First-principles data

## ZrTa2C3 (P-3m1, No. 164)
DFT-PBE results
formation energy: -0.79 eV per atom

## InTlSe2 (I4/mcm)
DFT (LDA) results
volume: 24.7 Å³ per atom
experiment: volume = 27.90 Å³/atom (diffraction)

## CsCaMn4As4 (P4/mmm, No. 123)
DFT-PBE results
volume: 22.1 Å³ per atom

## LiF (Fm-3m), -0.8% uniaxial strain along [001]
HSE06@PBE results
computed band gap: 11.50 eV
experiment: unstrained LiF (NaCl structure, Fm-3m): band gap = 13.6 eV

## WVO4 (Cmmm, No. 65)
DFT-PBE results
density of states within about 0.2 eV of the Fermi level: 0.616 states/eV per atom

## NaMoO2 (R-3m, No. 166), +1.5% biaxial strain in the (11-20) plane, other dimensions held
DFT (LDA) results
density of states within about 0.2 eV of the Fermi level: 0.274 states/eV per atom
mean Fermi velocity: 6.165 10⁵ m/s

## Pb3HgO4 (P4/mmm, No. 123)
rVV10 results
lowest optical phonon at the zone centre (negative if imaginary): -174.9 cm⁻¹

## Ga2InP3 (P3m1, No. 156), -2.25% biaxial strain in the (0001) plane
GFN1-xTB (tight binding) results
volume: 22.7 Å³ per atom

## β-cristobalite SiO2 (I-42d, No. 122)
DFT-PBEsol results
remark: doubtful: it includes the strain energy of another functional's geometry
formation energy: -2.86 eV per atom
experiment: SiO2 (phase not stated): formation enthalpy = -911 kJ/mol

## CoPtNi2Si4 (Pm, No. 6)
BLYP results
formation energy: -0.36 eV per atom

## NbMoS4 (R3m)
PBE+D3(BJ) results
computed band gap: 0.00 eV

## AuCu3Sn4 (P2/m, No. 10)
PW91 results
density of states within about 0.2 eV of the Fermi level: 0.345 states/eV per atom